Relaxed structures from a DFT study of K on In's site in InSb (F-43m)

They can include metastable forms and reference structures, such as a clean host or a free molecule. Learned potentials proposed many of the starting structures, and made any amorphous part.

A periodic cell (In26KSb27), relaxed in r2SCAN+rVV10:
54
Lattice="9.7811 0 -9.7811 0 9.7811 -9.7811 9.7811 9.7811 0" pbc="T T T"
Sb 11.06 11.118 -18.275
Sb 14.353 14.501 -18.01
Sb 17.66 16.985 -17.001
In 12.922 9.939 -16.477
In 9.878 12.941 -16.468
In 6.491 9.62 -15.957
Sb 17.518 14.923 -14.959
Sb 8.258 11.401 -14.664
Sb 14.595 11.366 -14.682
Sb 11.308 14.628 -14.689
Sb 11.674 8.276 -14.464
Sb 14.334 17.977 -14.54
In 16.487 10.018 -13.054
In 13.016 13.068 -13.083
In 6.606 13.02 -13.023
In 9.886 16.379 -12.972
In 16.09 16.415 -12.985
In 9.805 9.786 -12.949
Sb 18.241 11.802 -11.706
Sb 11.472 5.011 -11.515
Sb 4.855 11.402 -11.48
Sb 8.106 8.145 -11.421
Sb 11.491 11.406 -11.351
Sb 8.221 14.666 -11.379
Sb 14.592 14.678 -11.391
Sb 14.97 8.243 -11.276
Sb 11.085 18.13 -11.126
In 6.694 3.364 -9.95
In 12.976 16.443 -9.898
In 9.805 6.552 -9.817
In 6.444 9.773 -9.803
In 13.168 9.798 -9.723
In 9.804 13.018 -9.735
In 6.459 16.017 -9.636
K 17.964 9.498 -9.504
Sb 11.422 8.199 -8.182
Sb 15.024 11.299 -8.185
Sb 8.106 11.398 -8.182
Sb 11.676 14.518 -8.213
Sb 8.202 4.939 -8.148
Sb 4.844 8.164 -8.141
In 6.314 12.942 -6.653
In 3.601 3.171 -6.553
In 12.929 6.474 -6.521
In 6.601 6.626 -6.541
In 9.791 9.828 -6.538
In 0.704 6.501 -6.432
Sb 11.468 11.54 -5.026
Sb 5.056 4.928 -4.886
Sb 8.213 8.208 -4.856
In 0.085 3.712 -3.699
In 3.574 6.581 -3.134
In 12.717 9.844 -3.09
In 3.005 3.057 -0.12

A periodic cell (In63KSb64), relaxed in r2SCAN+rVV10:
128
Lattice="-13.0415 0 13.0415 0 13.0415 13.0415 -13.0415 13.0415 0" pbc="T T T"
In -6.322 3.197 3.232
In -9.605 6.459 3.248
In -12.415 9.871 3.177
In -16.381 12.928 3.565
Sb -4.809 4.909 4.891
Sb -8.072 8.171 4.888
Sb -14.605 14.69 4.874
Sb -11.199 11.539 5.018
In -12.979 6.777 6.28
In -9.776 3.334 6.48
In -6.45 6.539 6.523
In -0.046 6.51 6.524
In -13.058 13.04 6.549
In -16.275 16.275 6.527
In -9.807 16.299 6.499
In -9.611 9.812 6.592
Sb -8.131 4.934 8.122
Sb -11.402 8.241 8.102
Sb -14.727 11.419 8.142
Sb -17.971 14.682 8.141
Sb -4.806 8.169 8.154
Sb -8.003 11.45 8.229
Sb -11.383 14.648 8.17
Sb -14.662 17.902 8.184
In -13.046 3.569 9.484
In -9.772 6.571 9.732
In -6.564 3.256 9.777
In -16.32 6.575 9.752
In -13.062 9.821 9.766
In -9.723 13.046 9.806
In -16.346 13.057 9.784
In -12.999 16.287 9.805
In -16.275 19.554 9.815
In -9.812 19.58 9.784
In -6.327 9.832 9.853
Sb -11.402 4.945 11.345
Sb -8.142 8.233 11.34
Sb -14.68 8.184 11.391
Sb -17.984 11.434 11.405
Sb -11.415 11.44 11.398
Sb -21.267 14.688 11.391
Sb -14.692 14.683 11.401
Sb -8.074 14.67 11.43
Sb -17.974 17.935 11.397
Sb -11.39 17.927 11.449
Sb -14.612 21.213 11.405
Sb -4.665 11.465 11.518
In -16.149 3.276 12.88
In -9.989 3.13 13.038
In -6.741 6.398 12.951
In -13.046 6.532 13.005
In -19.535 6.562 13.011
In -16.322 9.813 13.015
In -9.784 9.801 13.02
In -19.639 13.059 13.026
In -13.057 13.06 13.033
In -16.348 16.297 13.025
In -6.431 13.039 13.073
In -9.726 16.293 13.053
In -13.062 19.548 13.063
In -16.384 22.536 13.156
K -1.474 12.671 13.419
Sb -24.743 14.419 14.417
Sb -11.425 8.175 14.64
Sb -8.165 11.453 14.646
Sb -4.649 14.583 14.642
Sb -21.379 17.846 14.621
Sb -18.213 21.04 14.643
Sb -11.187 21.078 14.552
Sb -14.645 4.894 14.661
Sb -17.92 8.177 14.664
Sb -21.251 11.426 14.662
Sb -14.688 11.432 14.657
Sb -17.984 14.681 14.652
Sb -11.417 14.696 14.657
Sb -14.731 17.939 14.665
Sb -7.997 17.86 14.652
Sb -15.074 23.472 15.649
In -22.881 13.218 16.158
In -25.966 16.238 16.168
In -19.651 16.311 16.247
In -16.496 19.483 16.237
In -16.255 6.55 16.272
In -9.858 6.504 16.293
In -19.552 9.839 16.261
In -13.033 9.816 16.279
In -6.632 9.769 16.305
In -16.323 13.073 16.275
In -9.789 13.072 16.297
In -13.069 16.323 16.273
Sb -14.994 21.398 17.718
Sb -11.409 17.996 17.848
Sb -14.653 8.185 17.92
Sb -17.916 11.432 17.924
Sb -11.423 11.448 17.924
Sb -21.218 14.676 17.912
Sb -14.681 14.692 17.91
Sb -8.149 14.757 17.862
Sb -24.512 17.912 17.93
Sb -18.044 17.896 17.939
Sb -21.285 21.182 17.937
Sb -18.22 24.477 18.08
In -19.533 13.089 19.53
In -16.313 16.331 19.526
In -16.249 9.836 19.563
In -9.85 9.783 19.576
In -13.04 13.088 19.564
In -19.651 19.56 19.562
In -16.492 22.889 19.632
In -6.751 13.13 19.685
Sb -14.721 18.217 20.918
Sb -11.401 14.756 21.146
Sb -14.638 11.451 21.221
Sb -17.909 14.698 21.189
Sb -21.247 17.92 21.206
Sb -24.508 21.186 21.202
Sb -18.048 21.194 21.22
Sb -21.384 24.501 21.282
In -16.143 13.227 22.846
In -19.546 16.333 22.803
In -19.648 22.881 22.814
In -25.964 22.937 22.88
In -10.002 13.041 22.959
Sb -14.375 14.9 24.267
Sb -17.912 17.954 24.434
Sb -21.209 21.205 24.441
Sb -24.737 24.67 24.711
In -22.862 22.956 25.907

A periodic cell (In26KSb27), relaxed in HSE06:
54
Lattice="9.7811 0 -9.7811 0 9.7811 -9.7811 9.7811 9.7811 0" pbc="T T T"
Sb 11.06 11.135 -18.253
Sb 14.498 14.399 -18.001
Sb 17.033 17.57 -17.049
In 12.92 9.957 -16.465
In 16.267 12.998 -16.29
In 9.663 6.473 -16.003
Sb 14.942 17.623 -14.966
Sb 11.409 8.248 -14.694
Sb 14.645 11.339 -14.682
Sb 11.365 14.603 -14.712
Sb 8.243 11.634 -14.544
Sb 17.98 14.391 -14.519
In 13.059 13.037 -13.091
In 13.032 6.606 -13.048
In 9.771 9.797 -13.014
In 16.388 16.141 -12.984
In 16.43 9.964 -12.949
Sb 11.785 18.127 -11.776
Sb 11.427 4.891 -11.452
Sb 4.995 11.486 -11.497
Sb 8.152 8.131 -11.426
Sb 14.675 8.246 -11.427
Sb 11.382 11.491 -11.406
Sb 14.688 14.591 -11.394
Sb 8.216 14.956 -11.305
Sb 18.215 11.139 -11.089
In 3.333 6.656 -9.943
In 16.455 12.986 -9.885
In 9.771 6.474 -9.797
In 6.54 9.806 -9.818
In 12.995 9.798 -9.795
In 9.76 13.13 -9.767
In 15.996 6.472 -9.684
K 9.518 18.025 -9.543
Sb 14.523 11.636 -8.268
Sb 11.401 8.132 -8.182
Sb 4.876 8.237 -8.177
Sb 8.166 11.44 -8.173
Sb 11.293 14.958 -8.225
Sb 8.124 4.907 -8.143
In 9.867 3.201 -6.695
In 3.169 3.537 -6.595
In 12.961 6.367 -6.63
In 6.489 0.6 -6.511
In 6.543 6.643 -6.545
In 9.811 9.802 -6.547
Sb 11.501 11.47 -5.004
Sb 4.9 5.02 -4.914
Sb 8.17 8.238 -4.879
In 3.639 0.13 -3.631
In 9.944 6.668 -3.329
In 6.584 3.54 -3.181
In 0.078 3.012 -3.081
In 3.056 3.023 -0.09

A periodic cell (In26KSb27, charge -1, net moment 1 μB), relaxed in HSE06:
54
Lattice="9.7811 0 -9.7811 0 9.7811 -9.7811 9.7811 9.7811 0" pbc="T T T"
Sb 11.055 11.13 -18.237
Sb 14.481 14.444 -17.975
Sb 17.059 17.235 -17.073
In 9.88 12.984 -16.454
In 12.935 9.968 -16.447
In 16.281 13.051 -16.279
In 13.03 16.243 -16.335
In 9.778 6.445 -16.114
Sb 14.798 17.876 -14.813
Sb 11.435 8.229 -14.701
Sb 14.666 11.369 -14.677
Sb 11.395 14.631 -14.715
Sb 8.215 11.538 -14.645
Sb 17.987 14.501 -14.542
In 6.576 6.489 -13.05
In 13.079 13.064 -13.075
In 9.952 16.424 -13.074
In 13.053 6.599 -13.04
In 9.788 9.808 -13.043
In 16.435 9.98 -12.935
Sb 11.638 18.122 -11.585
Sb 4.95 11.49 -11.455
Sb 11.436 4.914 -11.424
Sb 8.17 8.167 -11.418
Sb 14.711 8.225 -11.417
Sb 11.42 11.464 -11.416
Sb 14.719 14.663 -11.424
Sb 8.221 14.838 -11.386
Sb 18.191 11.24 -11.099
In 6.657 3.28 -9.868
In 3.341 6.651 -9.91
In 16.053 6.376 -9.76
In 9.802 6.531 -9.775
In 6.546 9.832 -9.804
In 13.053 9.815 -9.778
In 9.791 13.104 -9.778
K 9.266 18.162 -9.564
Sb 4.894 8.247 -8.158
Sb 8.175 11.46 -8.153
Sb 14.642 11.573 -8.227
Sb 11.402 14.852 -8.232
Sb 8.16 4.943 -8.125
Sb 11.433 8.176 -8.149
In 6.558 0.283 -6.584
In 3.248 3.44 -6.568
In 6.57 6.662 -6.521
In 9.826 9.839 -6.514
Sb 4.924 5.007 -4.91
Sb 11.475 11.505 -4.93
Sb 8.196 8.251 -4.844
In 3.464 0.097 -3.452
In 6.577 3.421 -3.246
In 0.02 3.115 -3.094
In 3.051 3.046 -0.03

A periodic cell (In26KSb27, charge -2), relaxed in HSE06:
54
Lattice="9.7811 0 -9.7811 0 9.7811 -9.7811 9.7811 9.7811 0" pbc="T T T"
K 18.679 18.484 -19.288
Sb 11.074 11.148 -18.232
Sb 14.503 14.489 -17.977
Sb 17.026 16.993 -17.022
In 12.954 9.966 -16.451
In 9.884 12.987 -16.447
In 16.308 13.085 -16.284
In 13.088 16.299 -16.302
Sb 11.46 8.216 -14.724
Sb 14.686 11.389 -14.696
Sb 8.187 11.481 -14.717
Sb 11.408 14.662 -14.733
Sb 14.653 18.026 -14.676
Sb 18.038 14.611 -14.632
In 9.8 9.819 -13.082
In 13.087 13.08 -13.092
In 16.353 16.34 -13.145
In 9.801 3.225 -12.964
In 13.087 6.604 -13.05
In 3.278 9.803 -13.019
In 16.448 9.993 -12.952
In 9.984 16.418 -13.028
Sb 14.75 14.71 -11.484
Sb 11.459 4.938 -11.425
Sb 8.171 8.187 -11.443
Sb 14.755 8.22 -11.419
Sb 4.915 11.479 -11.429
Sb 11.443 11.452 -11.439
Sb 8.228 14.77 -11.444
Sb 11.444 18.115 -11.325
Sb 18.184 11.382 -11.196
In 6.635 3.324 -9.889
In 3.365 6.627 -9.921
In 12.846 3.082 -9.776
In 9.813 6.564 -9.793
In 6.554 9.84 -9.8
In 13.085 9.824 -9.784
In 9.821 13.103 -9.79
Sb 4.912 8.232 -8.156
Sb 8.193 11.467 -8.153
Sb 14.731 11.519 -8.219
Sb 11.52 14.763 -8.241
Sb 8.18 4.954 -8.142
Sb 11.454 8.191 -8.147
In 6.531 0.076 -6.564
In 3.315 3.343 -6.551
In 0.085 6.496 -6.518
In 6.598 6.654 -6.512
In 9.842 9.85 -6.504
Sb 4.949 4.981 -4.911
Sb 11.484 11.489 -4.884
Sb 8.226 8.243 -4.826
In 6.577 3.337 -3.27
In 6.356 6.349 -0.011

A periodic cell (In26KSb27), relaxed in DD-RSH-CAM:
54
Lattice="9.7811 0 -9.7811 0 9.7811 -9.7811 9.7811 9.7811 0" pbc="T T T"
Sb 11.026 11.108 -18.283
Sb 14.491 14.391 -18.007
Sb 17.038 17.573 -17.053
In 12.908 9.971 -16.48
In 16.264 13 -16.288
In 9.663 6.476 -16.001
Sb 14.945 17.63 -14.97
Sb 11.416 8.254 -14.701
Sb 14.646 11.329 -14.684
Sb 11.357 14.6 -14.711
Sb 8.248 11.641 -14.54
Sb 17.986 14.383 -14.513
In 13.062 13.035 -13.095
In 13.034 6.609 -13.05
In 9.774 9.795 -13.015
In 16.385 16.14 -12.985
In 16.443 9.979 -12.938
Sb 11.778 18.154 -11.768
Sb 11.428 4.891 -11.454
Sb 4.995 11.489 -11.496
Sb 8.151 8.13 -11.426
Sb 14.684 8.251 -11.434
Sb 11.383 11.492 -11.407
Sb 14.687 14.587 -11.388
Sb 8.223 14.969 -11.299
Sb 18.244 11.112 -11.056
In 3.329 6.664 -9.946
In 16.465 12.975 -9.892
In 9.77 6.471 -9.796
In 6.537 9.805 -9.817
In 12.996 9.795 -9.798
In 9.76 13.131 -9.767
In 15.995 6.475 -9.683
K 9.516 17.999 -9.541
Sb 14.519 11.642 -8.274
Sb 11.4 8.131 -8.181
Sb 4.87 8.24 -8.172
Sb 8.165 11.44 -8.171
Sb 11.286 14.972 -8.231
Sb 8.122 4.902 -8.14
In 9.874 3.189 -6.705
In 3.162 3.544 -6.6
In 12.961 6.366 -6.628
In 6.488 0.607 -6.51
In 6.542 6.644 -6.543
In 9.81 9.801 -6.544
Sb 11.502 11.473 -5.004
Sb 4.9 5.016 -4.914
Sb 8.166 8.241 -4.872
In 3.649 0.133 -3.639
In 9.948 6.676 -3.324
In 6.59 3.547 -3.174
In 0.077 2.998 -3.068
In 3.043 3.009 -0.089

A periodic cell (In26KSb27, charge -1, net moment 1 μB), relaxed in DD-RSH-CAM:
54
Lattice="9.7811 0 -9.7811 0 9.7811 -9.7811 9.7811 9.7811 0" pbc="T T T"
Sb 11.022 11.1 -18.267
Sb 14.474 14.437 -17.981
Sb 17.053 17.223 -17.067
In 12.922 9.983 -16.461
In 9.889 12.973 -16.466
In 16.279 13.056 -16.278
In 13.033 16.242 -16.333
In 9.781 6.449 -16.117
Sb 14.801 17.886 -14.818
Sb 11.442 8.236 -14.707
Sb 14.667 11.36 -14.679
Sb 11.389 14.628 -14.717
Sb 8.22 11.543 -14.645
Sb 17.993 14.497 -14.539
In 6.575 6.49 -13.055
In 13.081 13.062 -13.078
In 9.958 16.432 -13.07
In 13.053 6.603 -13.04
In 9.789 9.806 -13.044
In 9.798 3.104 -12.864
In 16.447 9.994 -12.924
Sb 11.626 18.148 -11.57
Sb 4.95 11.495 -11.453
Sb 11.439 4.912 -11.424
Sb 8.168 8.165 -11.418
Sb 14.719 8.231 -11.423
Sb 11.421 11.464 -11.417
Sb 14.72 14.662 -11.422
Sb 8.228 14.848 -11.385
Sb 18.218 11.216 -11.067
In 6.667 3.273 -9.874
In 3.339 6.659 -9.914
In 16.051 6.376 -9.762
In 9.802 6.528 -9.774
In 6.544 9.832 -9.803
In 13.055 9.813 -9.779
In 9.791 13.104 -9.779
K 9.259 18.139 -9.554
Sb 4.889 8.251 -8.153
Sb 8.173 11.461 -8.151
Sb 14.641 11.579 -8.233
Sb 11.402 14.86 -8.24
Sb 8.16 4.938 -8.122
Sb 11.434 8.175 -8.147
In 6.566 0.288 -6.593
In 3.244 3.445 -6.572
In 6.57 6.664 -6.52
In 9.825 9.839 -6.512
Sb 4.924 5.007 -4.91
Sb 11.473 11.509 -4.93
Sb 8.193 8.254 -4.837
In 3.466 0.102 -3.453
In 6.581 3.425 -3.243
In 3.036 3.031 -0.026

A periodic cell (In26KSb27, charge -2), relaxed in DD-RSH-CAM:
54
Lattice="9.7811 0 -9.7811 0 9.7811 -9.7811 9.7811 9.7811 0" pbc="T T T"
K 18.663 18.465 -19.272
Sb 11.041 11.117 -18.262
Sb 14.496 14.482 -17.982
Sb 17.015 16.979 -17.012
In 12.942 9.98 -16.465
In 9.895 12.975 -16.461
In 16.306 13.088 -16.282
In 13.093 16.298 -16.301
Sb 11.467 8.223 -14.728
Sb 14.686 11.381 -14.699
Sb 8.192 11.487 -14.719
Sb 11.403 14.66 -14.737
Sb 14.655 18.036 -14.68
Sb 18.047 14.611 -14.634
In 16.354 16.341 -13.152
In 9.8 9.818 -13.082
In 13.088 13.08 -13.096
In 9.799 3.217 -12.956
In 13.089 6.608 -13.048
In 3.273 9.802 -13.012
In 9.996 16.428 -13.023
In 16.46 10.006 -12.943
Sb 14.752 14.71 -11.486
Sb 11.462 4.936 -11.424
Sb 8.169 8.185 -11.443
Sb 14.763 8.227 -11.423
Sb 4.914 11.483 -11.427
Sb 11.444 11.453 -11.439
Sb 8.236 14.779 -11.447
Sb 11.425 18.141 -11.3
Sb 18.212 11.362 -11.167
In 6.645 3.319 -9.896
In 3.363 6.636 -9.928
In 12.831 3.067 -9.772
In 9.813 6.562 -9.793
In 6.551 9.84 -9.799
In 13.085 9.822 -9.784
In 9.819 13.104 -9.791
Sb 4.906 8.236 -8.151
Sb 8.191 11.468 -8.15
Sb 14.733 11.524 -8.225
Sb 11.524 14.767 -8.249
Sb 8.18 4.949 -8.139
Sb 11.454 8.188 -8.145
In 6.541 0.081 -6.575
In 3.313 3.344 -6.553
In 0.09 6.502 -6.524
In 6.599 6.657 -6.511
In 9.841 9.849 -6.501
Sb 4.95 4.981 -4.911
Sb 11.484 11.489 -4.882
Sb 8.225 8.245 -4.818
In 6.58 3.34 -3.268
In 6.352 6.346 -0.015
